Calculated properties

Calculations on α-cristobalite GeO2 (#92) (-2.4% [110] uniaxial strain) with GGA-PBEsol yield an atomic volume of 14.7 Å3/atom. In experiments on unstrained GeO2 (P42/mnm), the volume is 9.21 Å³/atom (diffraction).

Calculations on orthorhombic Ti5Al (#65) (+1.6% equibiaxial strain in (001)) with GGA-PBEsol yield an atomic volume of 16.5 Å3/atom.

With GGA-PBEsol, we obtain for rhombohedral MgNiSn2O6 (#146) (ferromagnetic (10-11) planes stacked antiferromagnetically) an atomic volume of 11.2 Å3/atom.

With GGA-PBEsol, we obtain for tetragonal La3Ni2S6 (#139) (-2.4% equibiaxial strain in (001)) an atomic volume of 20.3 Å3/atom.

With GGA-PBEsol, we obtain for L12 VPt3 (+2% equibiaxial strain in (001)) an atomic volume of 14.7 Å3/atom. As measured, unstrained VPt3 (Pm-3m) has a volume of 14.49 Å³/atom (diffraction).

Calculations on trigonal In2TeSe (#156) with SevenNet-0+D3(BJ) (machine-learned potential) yield an atomic volume of 32.3 Å3/atom.

With rev-vdW-DF2, we obtain for HfPtSe3Te (Cm) (at 1.5 GPa) an atomic volume of 23.9 Å3/atom.

With r²SCAN, we obtain for Cr3WTi2C6 (C2/m) (-1.5% uniaxial strain along [010]) an atomic volume of 9.5 Å3/atom.